Calculated properties

Within PBEsol, Cs2Cu2Cd2Se3S in Cm is found to have a CBM effective mass of 0.28 m₀. As measured, Al1 Pd2 Sr2 (Fdd2) has a = 10.415, b = 15.582, c = 6.044 Å (293 K, diffraction, on the paper's own axes). Within r2SCAN, orthorhombic Al1 Pd2 Sr2 in #43 (+2% equibiaxial strain in (001)) is found to have an a of 10.62 Å, a lattice constant b of 16.01 Å, a c of 5.942 Å, a D_calc of 5.455 g/cm³, a mean nearest-neighbour distance of 2.805 Å and a shortest Pd–X distance (X in the first shell) of 2.581 Å.